Simulation summary

With DFT-PBEsol, we obtain for RuTaO4 (P21/c) a max. atomic spin moment ms of 0.466 Bohr magnetons.
Calculations on Ba2TiPbO6 (Amm2) with DFT-PBEsol (remark: doubtful) yield a hole eff. mass (directional harmonic avg.) of 1.271 m_0.
With DFT-PBEsol, we obtain for WAlN2 (P3m1) (+2.4% biaxial strain in the (0001) plane) a mean density of states in a window of roughly ±0.2 eV centred on EF of 0.703 states/eV per atom, an average Fermi velocity of 2.377 10⁵ m/s, a strain energy of 16.20 meV atom⁻¹ and an avg. in-plane stress (+ = tension) of 9.752 GPa.
Calculations on TaHfC2 (P4/mmm) with MACE-MPA-0 (machine-learned potential) yield a lowest ω_opt(Γ) (< 0 if imaginary) of 140.0 cm⁻¹.
Calculations on 1T-SnSe2 (P-3m1) (+1.5% shear strain between [1-100] and [11-20]) with MACE-MPA-0+D3(BJ) (machine-learned potential) yield a lowest ω_opt(Γ) (< 0 if imaginary) of 116.7 cm⁻¹.
With rigid-ion Morse (force field), we obtain for Sr2TiSnO6 (I4/m) (+2.4% biaxial strain in the (001) plane) (remark: doubtful) a strain energy of 11.98 meV atom⁻¹ and an avg. in-plane stress (+ = tension) of 5.996 GPa.
Calculations on Sr2SnPbO6 (Fm-3m) with DFT (r2SCAN) yield an average volume per atom of 14 Å³/atom.
Calculations on TaBiV2O10 (P4) with HSEsol yield a calculated electronic band gap of 1.5 eV.
With GW (G0W0 from PBE), we obtain for ordered LiTa0.5Nb0.5O3 (R-3) a calculated smallest valence-to-conduction band gap at the same k-point of 4.182 eV.
With DFT-PBEsol, we obtain for ordered In0.5GaAl0.5O3 (Cm) (+3% uniaxial strain along [010], other dimensions held) a me* of 0.24 m_0.
Calculations on Ba2NF (P-3m1) (+1.5% biaxial strain in the (0001) plane) with HSE06@PBE yield a calculated electronic band gap of 2.5 eV.
With PBE+D3(BJ), we obtain for TeCrO6 (Pm) a density of 3.957 g/cc, an average nearest-neighbor distance ⟨dNN⟩ of 1.724 angstrom, a unit-cell edge length a of 3.869 angstrom, a b of 6.134 angstrom, a cell parameter along the c axis of 5.229 angstrom and a lattice angle β of the conventional cell of 111.3 degrees.
Calculations on LiZnN (P-43m) with SCAN (remark: doubtful: it includes the strain energy of another functional's geometry) yield an energy per atom referenced to the F-43m atomic arrangement of 69.42 meV atom⁻¹.
Calculations on NaMoO3 (R-3c) with PET-OMat-S (machine-learned potential) yield an average volume per atom of 12 Å³/atom.
Calculations on orthorhombic BaTiO3 (+3% uniaxial strain along [010]) with r2SCAN0 yield a calculated electronic band gap of 4.9 eV. Measurements on unstrained BaTiO3 (P4mm) find a band gap of 3.2 eV.
With DFT-PBEsol, we obtain for HfMoCSi (R3m) a mean density of states in a window of roughly ±0.2 eV centred on EF of 0.439 states/eV per atom and an average Fermi velocity of 3.649 10⁵ m/s.
With PBE+D3(BJ), we obtain for Bi2Se (P-3m1) (+3.6% uniaxial strain along [11-20], other dimensions held) (remark: doubtful) a mean density of states in a window of roughly ±0.4 eV centred on EF of 0.474 states/eV per atom and a strain energy of 8.344 meV atom⁻¹.
Calculations on ordered PbSn0.5Ge0.5F4 (P4mm) with r2SCAN+rVV10 yield an average volume per atom of 15 Å³/atom.
With DFT (LDA), we obtain for HfSSe (P3m1) an average volume per atom of 22 Å³/atom.
Calculations on Fe8Co7Pd (P4/mmm) with DFT-PBE yield a density of 8.515 g/cc, an average nearest-neighbor distance ⟨dNN⟩ of 2.469 angstrom, a unit-cell edge length a of 2.812 angstrom, a cell parameter along the c axis of 23.81 angstrom and an average distance from the Pd site to its 8 nearest neighbors of 2.687 angstrom.
Calculations on Pb2ZrTiO6 (P4mm) (-1.2% biaxial strain in the (110) plane) with DFT-PBEsol yield a strain energy of 2.669 meV atom⁻¹ and an avg. in-plane stress (+ = tension) of -2.618 GPa.
Calculations on a sheet of Pb2SSe with DFT-PBEsol yield a unit-cell edge length a of 4.249 angstrom, a b of 4.256 angstrom, an average nearest-neighbor distance ⟨dNN⟩ of 2.721 angstrom, a thickness t measured between outermost atomic centres of 2.773 angstrom, a shortest Se–neighbor distance in the first coordination shell of 2.774 angstrom and a distance from Se to its farthest first-shell neighbor of 3.022 angstrom.
Calculations on ordered ZnS0.5Te0.5 (P3m1) with DFT-PBEsol (remark: doubtful: the gap is so narrow that the bands may be inverted) yield a me* of 0.10 m_0.
With PET-OMat-S (machine-learned potential), we obtain for WTeO6 (P4/mmm) a bulk modulus B0 of 182 GPa.
With DFT-PBEsol, we obtain for CoPb2TeO6 (Fm-3m) (remark: not the ground state) an average volume per atom of 12 Å³/atom. Experiment gives CoPb2TeO6 (Fm-3m) a volume of 12.82 Å³/atom (diffraction).
Calculations on Si2CGe (R3m) with GFN1-xTB (tight binding) yield a mean density of states in a window of roughly ±0.2 eV centred on EF of 0.120 states/eV per atom.
With DFT-PBE, we obtain for ordered W0.5Mo0.5N (Imm2) (-1% uniaxial strain along [100]) an average volume per atom of 10 Å³/atom.
With DFT-PBE, we obtain for Ca2SnTiO6 (Amm2) (remark: doubtful) a hole eff. mass (directional harmonic avg.) of 1.510 m_0.
Calculations on MgHgSeTe (P3m1) with MACE-MPA-0 (machine-learned potential) yield a formation energy from the elements of -0.6 eV per atom.
With DFT (LDA), we obtain for GaAlB2N4 (Cm) (-3% biaxial strain in the (100) plane, other dimensions held) a hole eff. mass (directional harmonic avg.) of 0.758 m_0.
With HSE03, we obtain for a 2D sheet of ordered W0.5Mo0.5S2 (+3% uniaxial strain in its plane, at right angles to a shortest lattice vector) a calculated smallest valence-to-conduction band gap at the same k-point of 2.036 eV.
Calculations on face-centered cubic Cu with optB86b-vdW yield a mean density of states in a window of roughly ±0.2 eV centred on EF of 0.296 states/eV per atom, an average Fermi velocity of 11.08 10⁵ m/s, a Voigt–Reuss–Hill shear modulus of 53.48 GPa, an isotropic Young's modulus in the Voigt–Reuss–Hill (VRH) scheme of 143.3 GPa, a Poisson's ratio (Voigt–Reuss–Hill average) of 0.340 and a polycrystalline longitudinal elastic wave velocity vl of 4.937 km/s. In experiments on it, the shear modulus is 44.1 GPa (291 K), the Young's modulus is 130 GPa (fcc), the Poisson's ratio is 0.35 (fcc) and the longitudinal speed of sound is 4760 m/s, or 4.76 km/s (fcc).